Calculated properties

Within DFT-r2SCAN, scheelite-type SrMoO4 (I41/a) (+1.5% biaxial strain in the (001) plane, other dimensions held) (remark: without LO-TO splitting) is found to have a highest optical phonon frequency at Γ of 894 cm-1. When unstrained SrMoO4 (I41/a) is measured, the highest zone-centre phonon is 887 cm⁻¹ (powder, Raman).

tetragonal SnAg2MgTe4 (I-4, #82) (+2.4% [100] uniaxial strain) was studied in DFT-HSE06, where its atomic volume equals 33.9 Å³/atom.